| compound | symmetry | case | functional | remark | result | experiment |
|---|---|---|---|---|---|---|
| hcp Ru | P63/mmc | - | PBE | - | N(E) within ~0.2 eV of E_F 0.849 states/eV per atom | - |
| tetragonal In2GaSb3 | I-4m2 | - | PET-OMAD-S (machine-learned potential) | - | Voigt–Reuss–Hill shear modulus 22.11 GPa; VRH-averaged elastic modulus E 56.84 GPa; elastic constant C11 77.56 GPa; elastic constant C12 20.98 GPa; elastic constant C13 34.73 GPa; elastic constant C33 61.62 GPa | - |
| trigonal InAlNSb | P3m1 | - | PET-OMat-S (machine-learned potential) | - | V/N 22.2 Å³ per atom | - |
| hexagonal Ni4In | P-6m2 | in the Cu4In lattice | PBEsol | - | N(E) within ~0.2 eV of E_F 1.698 states/eV per atom; spin polarization near the Fermi level -68.70 %; maximum site-projected spin moment 0.761 Bohr magnetons | - |
| WNbS4 | - | 2D sheet | revPBE | - | vacuum work function 5.81 eV | - |
| orthorhombic ordered Hf0.5Zr0.5GeO4 | C222 | - | PBEsol | - | computed direct gap E_g,dir 3.064 eV | - |
| monoclinic GeSi2O6 | C2 | +2% strain along the [001] axis, no transverse cell relaxation | HSE06@PBE | - | computed bandgap energy 6.42 eV | - |
| Ni2Al5 | P63/mmc | - | EAM (force field) | doubtful: it relaxed to a cell whose proportions differ from the given one's by over 8%; without LO-TO splitting | highest-frequency Γ mode without LO–TO splitting 332 1/cm | - |
| dhcp Pd | P63/mmc | - | PBE | - | V/N 15.4 Å³ per atom | Pd (Fm-3m): volume = 14.71 Å³/atom (diffraction) |
| orthorhombic ordered In0.875Ga0.125P0.5As0.5 | Pmm2 | - | PET-MAD-S 1.6 (machine-learned potential) | without LO-TO splitting | highest-frequency Γ mode without LO–TO splitting 321 1/cm | - |
| hexagonal ordered CdS0.5Se0.5 | P-6m2 | - | PBEsol+D3 | - | V/N 20.8 Å³ per atom | - |
| orthorhombic ordered TaAs0.5P0.5 | Imm2 | -1% equibiaxial strain in (001) | r2SCAN | - | maximum first-shell bond length around phosphorus 2.542 Å; perpendicular strain ε_⊥ along the (001) normal 0.965 % | - |
| BaTi2HfO6 | P4/mmm | - | PET-OMat-S (machine-learned potential) | without LO-TO splitting | highest-frequency Γ mode without LO–TO splitting 820 1/cm | - |
| cubic Na2YAuCl6 | Fm-3m | at p = 6 GPa | PET-OMat-S (machine-learned potential) | - | V/N 26.0 Å³ per atom | - |
| orthorhombic Pb2SnTe4 | Ama2 | - | PBE | - | V/N 37.3 Å³ per atom | - |
| cubic ordered Mg0.5Zn0.5Ni | Fm-3m | - | PBEsol | - | V/N 12.4 Å³ per atom | - |
| InGa3As3Sb | Cm | +3% uniaxial strain along [001] | PBEsol | - | V/N 26.0 Å³ per atom | - |
| HfGeO4 | Cmmm | - | PBE | - | bulk modulus B_0 208 GPa | HfGeO4 (I41/a): bulk modulus = 242 GPa (high-pressure angle-dispersive powder X-ray diffraction) |
| trigonal GeY2Sb2Te7 | P3m1 | -3% equibiaxial strain in (0001) | rev-vdW-DF2 | - | ΔE vs. the undeformed cell 13.78 meV/atom; average in-plane stress (tensile positive) -2.386 GPa | - |
| trigonal PdCo | P3m1 | - | LDA | - | computed bandgap energy 0.00 eV | Pd0.5Co0.5 (alloy): band gap = 0 eV (metallic, no gap) |
| trigonal lithium calcium aluminum fluoride | P-31c | +1.5% biaxial (0001) strain at constant perpendicular cell length | HSE06@PBE | - | computed direct gap E_g,dir 10.02 eV | unstrained LiCaAlF6 (P-31c): optical gap = 10.7 eV (optical absorption edge) |
| Ge3SiO8 | Pmmm | - | PW91 | doubtful: it includes the strain energy of another functional's geometry | energy per atom referenced to the Immm atomic arrangement 11.19 meV/atom | - |
| zinc blende cadmium telluride | - | uniaxial [001] strain of -0.8% | MACE-MPA-0 (machine-learned potential) | - | ΔE vs. the undeformed cell 0.131 meV/atom; uniaxial stress (tension positive) -0.141 GPa | - |
| monoclinic Co3NiSi8 | C2/m | uniaxial [010] strain of -0.5% | PET-OMAD-S (machine-learned potential) | - | ΔE vs. the undeformed cell 0.240 meV/atom; uniaxial stress (tension positive) -1.168 GPa | - |
| tetragonal perovskite SrTaNO2 | - | +4.5% equibiaxial strain in (100) | HSE06+D3(BJ) | - | computed direct gap E_g,dir 1.850 eV | unstrained SrTaNO2 (tetragonal perovskite, I4/mcm): band gap = 2.1 eV (powder, diffuse reflectance) |
| tetragonal ordered Ba0.5Ca0.5ZrO3 | P4/mmm | in the BaSrZr2O6 lattice | r2SCAN | - | mean distance to the closest neighbouring atom 2.247 Å; average of the 12 shortest interatomic distances from the Ca site 2.913 Å | - |
| tetragonal titania | P42/mnm | in the SnO2 lattice | PBEsol | - | m_h* (harmonic average over directions) 2.548 m_e; Voigt–Reuss–Hill shear modulus 73.78 GPa; VRH-averaged elastic modulus E 172.9 GPa; elastic constant C11 134.3 GPa; elastic constant C12 21.60 GPa | unstrained TiO2 (anatase, I41/amd): hole mass = 0.8 m_e; unstrained TiO2 (rutile, P42/mnm): shear modulus = 111 GPa, Young's modulus = 283 GPa (ceramic), C11 = 267.4 GPa (single crystal), C12 = 176 GPa (single crystal, 293 K) |
| Cu4SbAs | P4mm | +1.5% biaxial strain in the (001) plane | PBE | doubtful | perpendicular strain ε_⊥ along the (001) normal -1.317 % | - |
| orthorhombic ordered Ba0.5Sr0.5TiO3 | Amm2 | - | r2SCAN | without LO-TO splitting | highest-frequency Γ mode without LO–TO splitting 722 1/cm | - |
| orthorhombic chromium(VI) oxide | Ama2 | +1.6% equibiaxial strain in (010) | LDA | - | computed direct gap E_g,dir 1.995 eV | unstrained CrO3 (Ama2): optical gap = 2.0 eV (crystalline) |
| zinc blende aluminum antimonide | - | - | PET-MAD-S 1.6 (machine-learned potential) | - | V/N 29.6 Å³ per atom | volume = 28.86 Å³/atom (diffraction) |
| rhombohedral MoSi7C8 | R3m | - | GFN1-xTB (tight binding) | - | N(E) within ~0.4 eV of E_F 0.124 states/eV per atom | - |